Calculated properties

Y4OTe5 (C2/m, #12) by GGA-PBEsol (remark: without LO-TO splitting) → top optical phonon 651 cm-1
LaCoGeN (P4/nmm) by PET-OMat-S (machine-learned potential) (remark: without LO-TO splitting) → top optical phonon 568 cm-1
Mo3Ta2 (I4/mmm, #139) by PET-OMat-S (machine-learned potential) (remark: without LO-TO splitting) → top optical phonon 258 cm-1
AuTi (Pm-3m, #221), using the WAu cell parameters by GGA-PBEsol (remark: without LO-TO splitting) → top optical phonon 151 cm-1
InAlGa4N6 (Cmmm, #65), uniaxial [001] strain of -0.8% by GGA-PBEsol (remark: without LO-TO splitting) → top optical phonon 699 cm-1
NiPt2Ir3 (C2/m, #12) by GGA-PBEsol (remark: without LO-TO splitting) → top optical phonon 233 cm-1
AuNaSe (P63/mmc, #194) by DFT-LDA (remark: without LO-TO splitting) → top optical phonon 163 cm-1
Sc3Au2Zn2Ge2 (Cm) by SevenNet-0 (machine-learned potential) (remark: without LO-TO splitting) → top optical phonon 221 cm-1
B3AlSb3As (Pmm2) by PET-OMat-S (machine-learned potential) (remark: without LO-TO splitting) → top optical phonon 590 cm-1
MgSn5Se6 (C2/m) by MACE-MPA-0 (machine-learned potential) (remark: without LO-TO splitting) → top optical phonon 166 cm-1
ordered TiTa0.5Nb0.5CuAl5 (I4/mmm, #139) by MACE-MPA-0 (machine-learned potential) (remark: without LO-TO splitting) → top optical phonon 360 cm-1
wurtzite ZnS (P63mc), +3% biaxial strain in the (11-20) plane by r²SCAN (remark: without LO-TO splitting) → top optical phonon 317 cm-1; vs experiment: unstrained ZnS (F-43m): highest zone-centre phonon 277 cm⁻¹ (Raman scattering at room temperature)